Simulation summary

When As3 Ga2 In2 Sb1 (R3m) is calculated with PET-OMat-S (machine-learned potential), the V/N is 28.3 A^3/atom.
We ran PBEsol on O9 Pb3 Ti1 Zr2 (Cmmm) (12 GPa) and found that its V/N is 12.7 A^3/atom.
When Cu2 S4 Sn1 Zn1 (I-4) is calculated with PET-OMat-S (machine-learned potential), the V/N is 20.3 A^3/atom. Measurements on it find a volume of 20.02 Å³/atom (293 K, diffraction).
When B1 C1 Ti1 W1 (R3m) is calculated with RPBE, the V/N is 10.9 A^3/atom.
We ran PET-MAD-S 1.6 (machine-learned potential) on Al1 Ga2 Sb3 (Imm2) (+2.4% (001) biaxial strain) and found that its V/N is 29.8 A^3/atom.
We ran PET-OMat-S (machine-learned potential) on I3 La5 Si5 (C2/m) (-2% (001) biaxial strain) and found that its V/N is 28.8 A^3/atom.
We ran PET-OMat-S (machine-learned potential) on NiHgZn2 (P4/mmm) and found that its V/N is 15.9 A^3/atom.
When KAgO (F-43m) is calculated with PBE, the V/N is 19.3 A^3/atom. When KAgO (I-4m2) is measured, the volume is 22.20 Å³/atom (diffraction).
We ran PET-OMAD-S (machine-learned potential) on hexagonal InN and found that its V/N is 15.5 A^3/atom. Experiment gives it a volume of 15.39 Å³/atom (diffraction).
When Ir5 La1 (P6/mmm) is calculated with CHGNet 0.3.0 (machine-learned potential), the V/N is 18.2 A^3/atom. Experimentally, Ir5 La1 (P6/mmm) has a volume of 17.63 Å³/atom (diffraction).
We ran PBE on Cu7 In1 O4 (P2/m) (uniaxially strained by +1.5% along [001]) and found that its V/N is 14.7 A^3/atom.
When O2 Si1 (Ima2) (8 GPa) is calculated with Vashishta (force field), the V/N is 11.5 A^3/atom. Experimentally, O2 Si1 (P3221) at ambient pressure has a volume of 12.54 Å³/atom (diffraction).
We ran PBE on Hf1 O6 Si2 (C222) (uniaxially strained by +1% along [010]) and found that its V/N is 17.3 A^3/atom.
When B2 NiZn is calculated with vdW-DF-cx, the V/N is 11.4 A^3/atom. In experiments on it, the volume is 12.30 Å³/atom (diffraction).
We ran MS2 on delta-TaN (Fm-3m) and found that its V/N is 10.5 A^3/atom. When TaN (P6/mmm) is measured, the volume is 11.28 Å³/atom (diffraction).
When In1 Li1 O1 (P4/mmm) is calculated with MACE-MPA-0 (machine-learned potential), the V/N is 13.6 A^3/atom.
We ran PBE on Al1 Ca1 Hf1 O6 Sr1 (F-43m) and found that its V/N is 12.4 A^3/atom.
We ran PBEsol on Cd1 Rb1 Sb1 (P4/nmm) and found that its V/N is 33.0 A^3/atom.
We ran PET-MAD-S 1.6 (machine-learned potential) on violarite (FeNi2S4) (Fd-3m) (-0.5% biaxial strain in the (110) plane) and found that its V/N is 14.4 A^3/atom. In experiments on unstrained FeNi2S4 (Fd-3m), the volume is 15.14 Å³/atom (diffraction).
When Co1 Ni1 Si6 Ti1 (I4mm) (uniaxially strained by +4.5% along [100]) is calculated with CHGNet 0.3.0 (machine-learned potential), the V/N is 14.2 A^3/atom.
We ran MS2 on NiAs-type PtBi and found that its V/N is 22.5 A^3/atom. In the lab, PtBi (P63/mmc) shows a volume of 22.13 Å³/atom (diffraction).
When Ag1 Co1 (Cmmm) is calculated with PBEsol, the V/N is 13.9 A^3/atom.
We ran PBE on Bi2 Ni6 Sb3 Sc3 (Pmmn) and found that its V/N is 18.2 A^3/atom.
We ran revTPSS on beta-CoAl (10 GPa) and found that its V/N is 10.7 A^3/atom.